- HfZrC2 (space group R-3m), -1% biaxial strain in the (0001) plane: PBEsol theoretical bandgap 0.00 eV
- Al3InO8Zn2 (space group Cm): LDA theoretical bandgap 1.42 eV
- ordered Zr0.5Hf0.5N (space group P-6m2): HSE06 theoretical bandgap 0.00 eV
- BiLiO3 (space group R3c), lattice fixed to that of LiNbO3: PBE0@PBE theoretical bandgap 2.82 eV [experimental value: unstrained BiLiO3 (Pccn): optical gap 1.8 eV (diffuse reflectance)]
- Ga2InN4Sc (space group Pm), ε = +4.5% along [100], all other strain components zero: HSE06 (remark: doubtful: the step to a band edge, which was taken from another method's bands, may not hold here) theoretical bandgap 2.20 eV
- Ba2NbO6Sc (space group P4/mmm): PBE0 theoretical bandgap 2.45 eV
- MoAsBr (space group R3m), at 2 GPa: PBEsol0 theoretical bandgap 1.47 eV
- tetragonal rutile O2Sn, (110) plane strained biaxially by +1.5%: LDA theoretical bandgap 0.63 eV [experimental value: unstrained O2Sn (rutile, P42/mnm): band gap 3.54 eV (298 K, direct)]
- AlSb (space group P6_3/mmc), under 0.5 GPa: PBE theoretical bandgap 0.00 eV [experimental value: AlSb (zincblende, F-43m) at ambient pressure: band gap 1.58 eV (300 K)]
- Co3NiGe4 (space group R3), -1.6% biaxial strain in the (0001) plane: PBEsol theoretical bandgap 0.00 eV
- ordered W0.5Mo0.5S2 (space group Pmma), lattice fixed to that of WMoSe4: HSE06@PBE theoretical bandgap 1.09 eV [experimental value: unstrained W0.5Mo0.5S2 (alloy, P63/mmc): band gap 1.4 eV (photoluminescence at ambient conditions)]
- Au3Co2In3 (space group P3m1), +3% strain applied along the [0001] axis: r²SCAN+rVV10 theoretical bandgap 0.00 eV